ZrSi2 [Fddd] by PET-OMat-S (machine-learned potential) → energy per atom referenced to the Cmcm structure 94.90 meV atom⁻¹
K2TiCl6 [P21/c], at the lattice parameters of K2SnCl6 by HSEsol → calculated Eg 3.61 eV
spinel MgTi2O4, (001) plane strained biaxially by -2.4%, remaining dimensions unchanged by PET-OMat-S (machine-learned potential) → E_strain 14.13 meV atom⁻¹, average in-plane stress (tensile positive) -8.713 GPa
ordered In0.5Ga0.5P [P3m1] by DFT-PBE → C33 147.0 GPa, C44 31.49 GPa, Hill-averaged Poisson ratio 0.252, Vickers hardness predicted by an empirical model 5.708 GPa, polycrystalline longitudinal elastic wave velocity vl 5.124 km/s, S-wave velocity of the polycrystalline material 2.952 km/s
GeSi2O6 [C2], (001) plane strained biaxially by +2%, remaining dimensions unchanged by DFT-PBE → average electron effective mass 0.55 mₑ
AgCrSe2 [R3m], antiferromagnetic order between adjacent (10-11) planes by HSE03 → magnetic moment 0.00 μB per atom; vs measured: AgCrSe2 (hexagonal delafossite-type, polar R3m): saturation moment per atom 0.7 μB (single crystal, in a saturating field, pulsed-field magnetization)
MgPb2S2Se [Imm2], biaxially strained by +1% in the (100) plane by optB86b-vdW (remark: doubtful) → harmonic average of the effective mass of holes over crystal directions 0.350 mₑ
NbN [I41md], (100) plane strained biaxially by +2%, remaining dimensions unchanged by DFT-PBE → average nearest-neighbor distance ⟨dNN⟩ 2.248 angstrom, minimum first-shell coordination distance d_min of N 2.247 angstrom, longest N–neighbour distance in the first coordination sphere 2.318 angstrom
ordered Mo0.25W0.75Se2, 2D slab by DFT-PBEsol → electron affinity 3.61 eV
TiMoCN [P3m1], -0.5% uniaxial deformation along [1-100] by DFT-PBE → mean atomic volume 10.3 Å³ per atom
B2NAs [P-4m2], biaxially strained by -1% in the (110) plane by DFT-r2SCAN → E_strain 3.087 meV atom⁻¹, average in-plane stress (tensile positive) -4.993 GPa
In3AlPAs3 [R3m], +1.5% biaxial strain in the (0001) plane by DFT (LDA) (remark: doubtful: the gap is so narrow that the bands may be inverted) → harmonic average of the effective mass of holes over crystal directions 0.057 mₑ
CuIn [R-3m] by DFT (LDA) (remark: doubtful) → average Fermi velocity 10.54 10⁵ m/s
4H-SiC, input structure in space group P63mc by DFT-PBE → mean atomic volume 10.7 Å³ per atom; vs measured: SiC (R3m): volume 10.35 Å³/atom (diffraction)
GeBi3SbTe7 [P3m1] by rVV10 → average electron effective mass 0.11 mₑ
Fe3Al2B [P4332] by DFT-PBE → largest local magnetic moment (spin contribution) 1.730 μB